First-principles data

* orthorhombic ZnSO<sub>4</sub>·7H<sub>2</sub>O (P2<sub>1</sub>2<sub>1</sub>2<sub>1</sub>, No. 19): r2SCAN+rVV10 bulk modulus 29 GPa
* trigonal Cs<sub>3</sub>Bi<sub>2</sub>Br<sub>9</sub> (P-3m1, No. 164): vdW-DF3-opt2 lattice constant a 7.879 Å, lattice constant c 9.791 Å [experimental value: a = 7.956, c = 9.841 Å (powder XRD)]
* orthorhombic CaAl<sub>2</sub>Si<sub>2</sub>O<sub>7</sub>(OH)<sub>2</sub>·H<sub>2</sub>O (Cmcm, No. 63): r2SCAN0 calculated least direct gap 8.52 eV
* rock-salt CaO: r2SCAN+rVV10 volume 13.7 Å³/atom [experimental value: volume = 13.91 Å³/atom (diffraction)]
* B1 LiCl: r2SCAN0 elastic constant C33 62.5 GPa, elastic constant C44 28.3 GPa, elastic constant C66 28.3 GPa [experimental value: C44 = 25 GPa (cubic, 298 K)]
* tetragonal ZrSiO<sub>4</sub> (I4<sub>1</sub>/amd, No. 141): optB86b-vdW bulk modulus 217 GPa [experimental value: bulk modulus = 230 GPa (zircon, tetragonal, earlier measurement)]
* pyrophanite (MnTiO<sub>3</sub>): optB88-vdW volume 10.8 Å³/atom [experimental value: volume = 10.89 Å³/atom (diffraction)]
* Cs2Hg3I8 (Cm): revTPSS (remark: it relaxed far from the starting structure) lattice constant a 7.633 Å, lattice constant b 22.538 Å, lattice constant c 8.235 Å, cell angle β 108.65 degrees